DFT results

Calculations on an isolated Cu impurity in Co₃Ir₂ (C2/m) with r2SCAN yield a solution enthalpy ΔH_sol of copper of 0.11 eV, a solution energy of Cu at the solubility limit of 0.11 eV, a change in supercell volume due to one Cu atom of -2.9 Å3 and a solution enthalpy difference (at saturation minus from the element) of 0.00 eV.
With r2SCAN+rVV10, we obtain for Cs₂MgS₃ (P-1) (no spin) a cell volume per atom of 32.0 A^3/atom.
With r2SCAN0, we obtain for PbMoO₄ (lead molybdate) (I4₁/amd) a cell volume per atom of 16.9 A^3/atom. When PbMoO4 (I41/a) is measured, the volume is 14.88 Å³/atom (diffraction).
With r2SCAN, we obtain for RuAl₆ (Cmcm) an E_form of -0.35 eV/atom.
With r2SCAN, we obtain for CsSrTaO₄ (Pnma) a G of 21 GPa and an E of 56 GPa.
With r2SCAN, we obtain for Tl2Zr6N5 (R-3m) a cell volume per atom of 14.8 A^3/atom.
Calculations on 10H-silicon carbide (P3m1) with HSE06+D3 yield a cell volume per atom of 10.1 A^3/atom. Experiment gives it a volume of 10.34 Å³/atom (diffraction).
With r2SCAN, we obtain for VSbO₅ (P2₁2₁2₁) a bulk modulus B of 71 GPa.
Calculations on Mn₂Co₃Ga (P-3m1) with r2SCAN yield a maximum local magnetic moment of 3.33 μB, a magnetic polarization J of 0.71 T, a Fermi-level spin polarization magnitude of 36 % and an E(lowest non-FM order) − E(FM) of -7 meV per magnetic atom.
Calculations on the (100) surface of Sr3Al2N4 (Pnna) with r2SCAN yield an E_surf of 1.19 J/m^2.
Calculations on Cd₁₅SnGe₈Si₈P₃₂ (P-4) with r2SCANh yield a calculated Eg of 0.52 eV.
With r2SCAN+U, we obtain for NaCaScWO₆ (P2₁) a magnetic moment of 0.00 Bohr magnetons per atom.
Calculations on GdAg7V8O8F32 (P1) with r2SCAN yield a cell volume per atom of 12.9 A^3/atom.
Calculations on MgAl₂SiP₄ (Pmn2₁) with the study of doping limits (r2SCAN, against HSE06's band edges) yield a VBM-referenced Fermi energy at the hole-doping limit of 0.89 eV, a depth of the n-type pinning level below the bottom of the conduction band of 0.43 eV and a lower of the n-type and p-type doping limits of 0.43 eV.
With r2SCAN+rVV10, we obtain for Tl₄TiO₄(100) (P4₂/n) an E_vac − E_VBM of 4.94 eV.
With r2SCAN, we obtain for SrLa₂Cu₂O₇ (I4/mmm) a magnetic moment of 0.00 Bohr magnetons per atom.
With r2SCAN, we obtain for Ta₄OsAu₂ (I4/mmm) an E_form of -0.16 eV/atom.
With r2SCAN+U, we obtain for In₁₁CrW₁₂O₄₈ (Fmmm) a magnetic moment of 0.21 Bohr magnetons per atom.
Calculations on K2Sn2O3 (R32) with r2SCAN+rVV10 yield a crystallographic density Dx of 4.16 g cm⁻³, an energy relative to competing phases of 8 meV atom⁻¹ and a cohesive energy (E_coh) of 4.10 eV/atom. Experimentally, K2Sn2O3 (rhombohedral, R-3m) has a density of 3.98 g/cm³.
Calculations on NiRhCu₂ZnAl₃ (R3m) with r2SCAN yield a magnetic moment of 0.00 Bohr magnetons per atom.
With r2SCANh, we obtain for Ag₁₅ZnTiP₁₅N₃₂ (I-4) a crystallographic density Dx of 6.21 g cm⁻³ and an energy relative to competing phases of 132 meV atom⁻¹.
Calculations on α-zinc diphosphide(001) (P4₃2₁2) with r2SCAN+rVV10 yield a semilocal EA of 3.53 eV and an ionization energy (IE) calculated with a semilocal XC functional of 5.12 eV.
Calculations on MgW₂O₆ (Pmn2₁) with r2SCAN+U yield a bulk modulus B of 141 GPa.
With r2SCAN, we obtain for Si₂BP(001) (I-42d) (remark: may be polar) an E_surf of 1.82 J/m^2.
With r2SCAN, we obtain for SrPbPt₂O₆ (P2₁/m) a bulk modulus B of 81 GPa.
Calculations on BiCuBr₄ (P-1) with r2SCAN yield a cell volume per atom of 31.1 A^3/atom.
With r2SCAN+rVV10, we obtain for SrIn₂P₂ (P6₃/mmc) a lowest optical phonon frequency ω_opt(Γ) of 37 cm-1 and a highest zone-centre phonon wavenumber with the longitudinal-optical (LO) correction of 320 cm-1.
Calculations on Li₁₄Zn₁₂N₁₃ (R3) with r2SCAN yield an E_form of -0.39 eV/atom.
Calculations on tetragonal Fe2B (I4/mcm) with r2SCAN yield a magnetic moment of 1.55 Bohr magnetons per atom. In experiments on Fe2B (I4/mcm), the saturation moment per atom is 1.27 μB (0 K, absolute saturation).
With r2SCAN, we obtain for La₂Mn₃RhP₄ (P-4m2) a crystallographic density Dx of 6.08 g cm⁻³, an energy relative to competing phases of 52 meV atom⁻¹, a cohesive energy (E_coh) of 4.72 eV/atom and a DOS at the Fermi level of 0.48 per eV per atom.
Calculations on Ni₁₃Pd₄Zn₂In₅N₄ (P4/mmm) with r2SCAN yield a cell volume per atom of 12.2 A^3/atom.
Calculations on Li₆Zn₆V₅SbO₂₄ (P1) with PBEsol yield a G of 22 GPa and an E of 59 GPa.